First-principles data

1. NaCrSe2 (R-3m): r2SCAN atomic volume 20.7 Å³/atom; vs measured: volume = 20.50 Å³/atom (300 K, diffraction)
2. RbScTiO4 (P21/m): r²SCAN+rVV10 Debye-averaged speed of sound 3.14 km s⁻¹, maximum speed of sound in any direction 8.19 km s⁻¹, slowest speed of sound in any crystal direction 1.45 km s⁻¹, longitudinal acoustic impedance of the polycrystalline aggregate 22.4 MRayl, minimum lattice thermal conductivity at 300 K (Cahill model) 0.98 W m⁻¹ K⁻¹
3. PaRh2Ga (P63/mmc, no. 194): r2SCAN ΔHf -0.87 eV/atom
4. YPtSi (P213, no. 198): r2SCAN net magnetization 0.00 μB/atom
5. CrV2O6 (P42nm), transition: Curie: r²SCAN+U linear response Weiss temperature from linear-response exchange parameters 47 K, magnon band width W_mag (linear-response method) 745 meV
6. Ba3ZrO5 (Immm, no. 71): HSE06 atomic volume 18.0 Å³/atom
7. NaSnC6 (P-1, no. 2): r²SCAN+rVV10 ΔE vs. competing phases 18 meV per atom, density of states at the Fermi energy 0.09 per eV per atom
8. EuTmCuTe3 (Cmcm, no. 63): PBE (remark: 4f levels left out) calculated direct gap Eg^dir 0.09 eV
9. CsAgLaCl5 (Imma): the learned potential PET-MAD, at its own relaxed structure and not DFT's MLIP-relaxed volume 28.71 Å³/atom, formation energy ΔEf predicted by a machine-learned interatomic potential (MLIP) for its own relaxed structure -2.099 eV/atom, MLIP E_hull (MLIP-relaxed structure) 54 meV per atom
10. Y2Fe12Co5 (R-3m): r2SCAN calculated density 7.40 g/cm³, ΔE vs. competing phases 86 meV per atom, E_coh per atom 4.67 eV/atom, density of states at the Fermi energy 0.67 per eV per atom
11. MnV2O7 (C2, no. 5): r2SCAN atomic volume 12.4 Å³/atom
12. CdNi2F7 (C2/c, no. 15): r²SCAN+U calculated density 4.51 g/cm³
13. ilmenite-type MgMnO3: r2SCAN net magnetization 0.00 μB/atom
14. Lu5Os3Ir8B2 (P3m1, no. 156): r2SCAN ΔHf -0.68 eV/atom
15. Sr2CrWO6 (I4/m, no. 87): r²SCAN+U+rVV10 largest atom-resolved magnetic moment 2.97 μ_B, μ_0M_s 0.00 T, E(lowest non-FM order) − E(FM) -18 meV per magnetic atom
16. RbVWBr6 (P3, no. 143): r²SCAN+U+rVV10 ΔHf -1.12 eV/atom
17. manganese(II) chromate (I41/a, no. 88): r²SCAN+U calculated density 5.05 g/cm³, ΔE vs. competing phases 14 meV per atom
18. lanthanum nickel manganese oxide (P63/mmc, no. 194): r²SCAN+rVV10 largest atom-resolved magnetic moment 2.47 μ_B, μ_0M_s 0.00 T, E(lowest non-FM order) − E(FM) -1 meV per magnetic atom; vs measured: La2NiMnO6 (P21/c): saturation moment per atom = 0.424 μB (polycrystal, magnetisation at 5 K and 5 T); La2NiMnO6 (double perovskite): ordered moment = 3 μB (ceramic, for Mn, neutron diffraction)
19. LiLuO2 (Pnma), element: Li: r²SCAN, harmonic r2SCAN frequency of the lowest optical mode at Γ (negative values denote imaginary frequencies) 58 cm^-1, r2SCAN frequency of the highest-lying Γ phonon before the LO-TO correction 692 cm^-1, minimum r2SCAN phonon frequency at cell-doubling zone-boundary points (negative if imaginary) 38 cm^-1, largest imaginary phonon frequency (r2SCAN, given as negative, 0 if none) 0 cm^-1, highest phonon frequency calculated with r2SCAN 715 cm^-1, phonon DOS centroid (r2SCAN) 345 cm^-1
20. Cs2CdHf2O6 (I4/mmm, no. 139): HSE06 net magnetization 0.00 μB/atom
21. aluminium orthoborate (P6322, no. 182): r2SCAN atomic volume 8.1 Å³/atom; vs measured: AlBO3 (R-3c): volume = 7.91 Å³/atom (diffraction)
22. KAu2Zn2Ga (Cmmm): r2SCAN calculated energy band gap 0.00 eV
23. manganese(II) orthosilicate (Fddd, no. 70): r²SCAN+U calculated density 4.25 g/cm³, ΔE vs. competing phases 16 meV per atom; vs measured: Mn2SiO4 (tephroite, Pnma): density = 4.1 g/cm³
24. ThZnSbN (P4/nmm, no. 129): r2SCAN calculated density 8.48 g/cm³, ΔE vs. competing phases -68 meV per atom, E_coh per atom 4.85 eV/atom